Simulation summary

r2SCAN+rVV10 gives SnZr3STe7 (P3m1) (-2.4% biaxial strain in the (0001) plane) a lowest Γ-point phonon frequency excluding acoustic modes (imaginary reported as negative) of 13.67 cm^-1.
r2SCAN meta-GGA predicts that B20 PdAl (-1% isotropic strain within the (001) plane) has a lowest Γ-point phonon frequency excluding acoustic modes (imaginary reported as negative) of 129.5 cm^-1.
GFN1-xTB (tight binding) gives Ga5P4Sb (I-4m2) a lowest Γ-point phonon frequency excluding acoustic modes (imaginary reported as negative) of 36.38 cm^-1.
evGW@r2SCAN predicts that Cu2ScAlSe4 (I-42m) has a calculated VBM–CBM gap of 2.66 eV.
GGA-PBEsol predicts that Ca2Ir2AlSi (P4mm) has a V/N of 20.3 Å3/atom.
GGA-PBEsol gives LiZnPO4 (I-4) (+1% uniaxial strain along [100], other dimensions held) an E(ε) − E(0) of 0.343 meV atom⁻¹ and an axial stress under uniaxial loading (tensile positive) of 0.929 GPa.
GGA-PBEsol gives ScIn2GaO6 (P-6m2) a C33 of 264.3 GPa, a C44 of 75.58 GPa, a polycrystalline Poisson's ratio ν (Hill average) of 0.329, a polycrystalline longitudinal sound velocity of 6.625 km/s, a transverse sound velocity vt of the polycrystalline aggregate of 3.342 km/s and a Debye temperature from elastic constants of 485.3 K.
GGA-PBEsol gives PdGe (P213) an electron-phonon interaction constant lambda of 0.399 and an electronic MFP λe (T = 300 K) of 4.720 nm.
SevenNet-0 (machine-learned potential) predicts that CuScAl4O8 (R3m) has a V/N of 10.1 Å3/atom.
DD-r2SCANH predicts that 3R-AgGaO2 has a calculated Eg (direct) of 3.681 eV. As measured, AgGaO2 (β, Pna21) has a band gap of 2.1 eV.
GGA-PBEsol predicts that Zr2Sn (I4/mcm) has a mean density of states in a window of roughly ±0.2 eV centred on EF of 0.515 states/eV per atom, a G_VRH of 71.22 GPa, a Young's modulus E in the Hill approximation of 176.3 GPa, a C11 of 180.2 GPa, a C12 of 74.75 GPa and a C13 of 68.74 GPa.
MACE-MPA-0 (machine-learned potential) gives CaAg3Ga2 (Cmmm) (remark: without LO-TO splitting) a highest phonon wavenumber at q = 0 (without LO–TO splitting) of 186 cm^-1.
r2SCAN+rVV10 predicts that SnGeO2 (P4/nmm) (+1% uniaxial strain parallel to [100]) has a lattice parameter c of 9.097 Å, a mass per unit volume of 6.026 g/cm^3, an average nearest-neighbor distance of 2.129 Å, a min. Sn–1NN distance of 2.184 Å, a longest center-to-vertex distance in the Sn coordination polyhedron of 2.194 Å and a mean lateral strain ε_lat of -0.463 %.
r2SCAN meta-GGA predicts that In5N2As3 (R3m) (under 3 GPa) has a lowest Γ-point phonon frequency excluding acoustic modes (imaginary reported as negative) of 27.71 cm^-1.
r2SCAN50 gives CaIrO3-type MgGeO3 (+0.75% uniaxial strain parallel to [010]) a calculated VBM–CBM gap of 8.31 eV. In the lab, unstrained MgGeO3 (Pbca) shows an optical gap of 5.68 eV (polycrystal, 295 K, diffuse reflectance).
DFT-LDA predicts that CaMgAg4 (F-43m) has a mean density of states in a window of roughly ±0.2 eV centred on EF of 0.533 states/eV per atom.